Simulation summary

pseudobrookite-type MgTi2O5
functional: HSE06 hybrid DFT
a: 3.716 Å
cell parameter along the b axis: 9.701 Å
c-axis length: 10.00 Å
volumetric mass density: 3.684 g/cm3
mean nearest-neighbour (NN) spacing: 1.879 Å
average distance between Ti and its 6 nearest neighbours: 1.968 Å
expt.: a = 3.745, b = 9.749, c = 9.991 Å (powder XRD, on the paper's own axes), density 3.66 g/cm³ (theoretical full density)

Zn2MgAl2 in I4/mmm
functional: r2SCAN meta-GGA
bulk resistivity at room temperature: 8.1 μΩ-cm

CoPdNi2 in R3m, +2.4% biaxial strain in the (0001) plane
functional: DFT (PBEsol)
total magnetic moment per atom: 0.87 μ_B/atom

InGaAl2Sb4 in Amm2
functional: DFT (PBEsol)
E_form: -0.09 eV/atom

NaIrTe2 in P63/mmc, -0.75% biaxial strain in the (0001) plane
functional: PET-OMat-S (machine-learned potential)
mean atomic volume: 26.4 Å3/atom

In2AlGa3N6 in P1
functional: r2SCAN meta-GGA
mean atomic volume: 12.5 Å3/atom

CdPbS2 in R3m
functional: SCAN+rVV10
theoretical bandgap energy: 1.14 eV

Cu2Hg2In2TeS5 in P1
functional: r²SCAN+D3(BJ)+SOC
theoretical bandgap energy: 0.00 eV

Zn7Se4S2Te in Cm
functional: DFT (PBEsol)
aggregate compressional wave velocity V_P: 4.504 km s⁻¹
transverse acoustic velocity v_T in polycrystalline form: 2.389 km s⁻¹
θ_D from elastic constants: 283.1 K

La2AuO2 in I4/mmm, on the lattice of Y2AuO2
functional: r2SCAN meta-GGA
ρ × λ parallel to the c axis: 636.8 10⁻¹⁶ Ω m²

Cs4TlBr5 in I4
functional: DFT-LDA
G_Hill: 8.44 GPa
Young's modulus (Voigt–Reuss–Hill average): 22.44 GPa
C11: 47.83 GPa
C12: 13.70 GPa
C13: 6.98 GPa

Lu2BiSbO6 in R3, +0.5% biaxial strain in the (0001) plane
functional: HSE06+BSE
RI at 589 nm (incl. excitons): 2.377